Calculated properties

compound & symmetry & system & theory & remark & result & lab value \\
\hline
NbSe2 & P63/mmc, #194 & W(Nb) (site 1 of 2), dopant: W, 25% & r2SCAN+rVV10 & - & lattice constant a 3.444 Å; lattice constant c 25.10 Å; mean distance from the doped site to its 6 nearest neighbours 2.558 Å; change in volume per atom -1.879 % & - \\
Sc3AuO6(100) surface & P-1, #2 & 9.6 Å thick & r2SCAN+D3(BJ) & - & electron affinity 3.51 eV & - \\
BaMg2P2 & I4/mmm, #139 & Te(P), 1-in-18 replacement & optB88-vdW & doubtful: it includes the strain energy of another functional's geometry & substitution energy 0.43 eV & - \\
CoPt & P4/nmm, #129 & - & r2SCAN & - & energy of formation -0.09 eV/atom & CoPt (P4/mmm): formation enthalpy = -25 kJ/mol (thermochemical compilation) \\
KCuSe & P63/mmc & neutral Cu-on-Se antisite, 24-atom cell, from the pure elements & PBEsol & doubtful & defect formation energy 4.23 eV & - \\
Sc3Sb2S(11-20) surface & P-3m1, #164 & 3.9 Å thick & HSE06 & - & calculated band gap 0.00 eV & - \\
SrPtPoO6(11-20) surface & P312, #149 & 10.8 Å thick & HSE06 & - & surface energy 1.42 J/m2 & - \\
Y3Sc3C2 & C2, #5 & - & r2SCAN & - & mean distance from Y to its 2 nearest neighbours 2.493 Å; mean distance from Sc to its 2 nearest neighbours 2.279 Å & - \\
Ca2VO3 & Immm & neutral O vacancy (site 2 of 2), 36-atom cell & DD-RSH-CAM & - & calculated widest gap near the Fermi level 3.160 eV; calculated gap between filled and empty levels 3.160 eV; net spin moment of the cell 0.000 μB; largest spin moment on one atom 2.476 μB & - \\
TaSn2PtSe8 & P3m1, #156 & - & rVV10 & - & energy of formation -0.38 eV/atom & - \\
Ca3Pt8In & Cm & - & r2SCAN+SOC & - & density of states within about 0.4 eV of the Fermi level 0.450 states/eV per atom & - \\
Ge2AlTaO6 & R3 & - & vdW-DF-C09 & doubtful: it includes the strain energy of another functional's geometry & energy of formation -2.34 eV/atom & - \\
BaCu2P2(101) surface & I4/mmm, #139 & 11.3 Å thick & r2SCAN+SOC & - & work function 4.56 eV & - \\
SrMgPd & Pnma & (100) surface, 7.5 Å film & r2SCAN+D3(BJ)-ATM & - & surface energy 0.99 J/m2 & - \\
Ba3Ti2PbO9 & Amm2, #38 & neutral Pb(i), supercell size: 30 atoms & r2SCAN & - & largest shift of a host atom 0.731 Å & - \\
Mg2Y3Au3In(010) surface & Amm2, #38 & 13.0 Å thick & PET-OMat-S (machine-learned potential) & - & surface energy 1.14 J/m2 & - \\
Au8Ga3Sn2 & C2/m & Ge substituting for Ga (8-fold site), 1 in 6 & HSE06 & - & density of states within about 0.4 eV of the Fermi level 0.258 states/eV per atom & - \\
YNiIn2 & Cmcm, #63 & Zn(Ni), 1-in-8 replacement & SevenNet-l3i5 (machine-learned potential) & - & substitution energy 0.34 eV & - \\
Pb4Cd2Sn2AsTe7 & Cm & middle pair & HSE06 & doubtful: it includes the strain energy of another functional's geometry & interaction energy of the pair (negative for attraction) -0.002 eV & - \\
YSc7N8 & P4/mmm, #123 & C(N) (site 3 of 5), dopant: C, 12.5% & PBEsol & - & calculated gap between filled and empty levels 0.000 eV & - \\
HfRhAs & - & slab cut parallel to the (10-10) plane, thickness: approx. 11 Å, indexing: ordered cell, substitution: Cr for outermost Hf & PBEsol & - & work function 4.39 eV & - \\
Li2TeCl6 & P-31m, #162 & free-standing 2D crystal, 1-layer slab & HSE06+BSE & - & binding energy of the lowest direct exciton 1.712 eV; energy of the lowest bright exciton 2.272 eV & - \\
CsRbAgP & Ama2, #40 & - & BLYP & - & mean electron mass 0.27 m_e & - \\
LaSeO3F(010) surface & P-1, #2 & 13.4 Å thick & PBEsol & - & surface energy 0.53 J/m2 & - \\